LMP (I-4, tetragonal), (100) face, 12.1 Å thick | DFT (PBEsol) | largest spin moment on one atom 3.840 μB
Mn2HgS3 (Imm2) | revPBE | largest spin moment on one atom 4.531 μB
NiO (R-3m) | hybrid DFT (HSE06) | largest spin moment on one atom 1.666 μB; vs observed: ordered moment 2 μB (rhombohedral, for Ni, neutron diffraction)
α-cristobalite silicon dioxide, neutral missing Si atom, supercell of 24 atoms | DFT (PBEsol) (remark: doubtful) | largest spin moment on one atom 0.768 μB
Ga3Te2Se, Bi substituting for Se (site 1 of 2) in a sheet, 16.7% Bi | PBE0@PBE | largest spin moment on one atom 0.132 μB
CdCl2-type cobalt(II) chloride, isolated sheet, 3-layer | LDA+U | largest spin moment on one atom 2.539 μB
Al6C3N2 (R-3m, rhombohedral), neutral missing C atom (4-fold site), supercell of 33 atoms | PBEsol+D3(BJ) | largest spin moment on one atom 0.000 μB
LiMnAsO4 (I-4), (100) surface, 12.4 Å film | DFT (PBE) | largest spin moment on one atom 4.422 μB
brucite-type H2FeO2, isolated sheet, 3-layer | LDA+U (remark: doubtful: the run may have ended in a false, metastable or unconverged electronic or spin state) | largest spin moment on one atom 3.522 μB
HfTiV2O8 (Cm, monoclinic) | DFT (PBE) | largest spin moment on one atom 1.038 μB
ordered Ge0.875Si0.125 (P3m1, trigonal), neutral missing Ge atom (site 2 of 7), supercell of 32 atoms | DFT (LDA) | largest spin moment on one atom 0.000 μB
CeB2C2 (P4/mbm, tetragonal) | DFT (PBE) | largest spin moment on one atom 0.579 μB; vs observed: ordered moment 1.5 μB (for Ce, 4.7 K, neutron powder diffraction)